Simulation summary

AlIn2N4Sc in Cmmm by r2SCAN → volume 11 Å³/atom
La3As2Se in C2/m by PBEsol → volume 28 Å³/atom
cubic O3SrTi in Pm-3m by MACE-MPA-0 (machine-learned potential) → volume 12 Å³/atom [lab value: volume 11.91 Å³/atom (diffraction)]
AlBN2 in P-4m2, at 7.5 GPa by r2SCAN → volume 8 Å³/atom
GaAlPSb in Pmm2 by LDA → volume 24 Å³/atom
LaNSn in P4/nmm by HSE06 → volume 26 Å³/atom
CaYS2 in P4/mmm by WC → volume 21 Å³/atom
Cd2SnSiP4 in I-42m by PBEsol → volume 23 Å³/atom
CuFeP in P4/nmm by rev-vdW-DF2 → volume 12 Å³/atom
CdOSZn in P4/nmm by PBEsol → volume 16 Å³/atom
CdHg2Se5Zn2 in R3m by Stillinger-Weber (force field) → volume 26 Å³/atom
Pb3CdTe3S in Pmmm by PBEsol → volume 30 Å³/atom
Ta2VW3 in P4/mmm by PBEsol → volume 16 Å³/atom
BaCaCu2Ga2 in P-3m1 by r2SCAN → volume 23 Å³/atom
GeSi2 in I-4m2 by PBEsol → volume 21 Å³/atom
Ag2Al2La in I4/mmm, +3% uniaxial strain along [110] by r2SCAN → volume 22 Å³/atom
InPdTi in Cmcm by MACE-MPA-0 (machine-learned potential) → volume 17 Å³/atom
Pt2Se3Te3Ti in P3m1 by BEEF-vdW → volume 26 Å³/atom
B19 PdTi by PBEsol → volume 15 Å³/atom [lab value: PdTi (Pm-3m): volume 16.08 Å³/atom (diffraction)]
NiSbSn in F-43m by r2SCAN → volume 21 Å³/atom
RhTiZn in C2/c by HSE06 → volume 14 Å³/atom
D022 Al3Ti by HSE12s → volume 16 Å³/atom
Hg2SSe2Zn in P3m1 by PET-MAD-S 1.6 (machine-learned potential) → volume 26 Å³/atom
C6H4ClNO2 in P1, at 4 GPa by r²SCAN+D3(BJ) → volume 9 Å³/atom [lab value: C6H4ClNO2 (P1) at ambient pressure: volume 11.08 Å³/atom (90 K, diffraction)]
ScZn2SbS3O3 in P1 by PBEsol → volume 15 Å³/atom
Br6LuRb3 in R-3 by HISS → volume 41 Å³/atom
AlGaI8Li2 in C2, +0.75% uniaxial strain along [001] by r2SCAN → volume 41 Å³/atom
HfO8W2 in P-3m1 by PET-OMat-S+D3(BJ) (machine-learned potential) → volume 17 Å³/atom
MoPt2-type Pt2W by HSE12 → volume 15 Å³/atom
B1 SeZn, +2% biaxial strain in the (001) plane by r2SCAN → volume 19 Å³/atom [lab value: unstrained SeZn (F-43m): volume 22.55 Å³/atom (diffraction)]
Sn2PbSi in P3m1 by r²SCAN+SOC → volume 32 Å³/atom
AgAu2In in P4/mmm by AM05 → volume 18 Å³/atom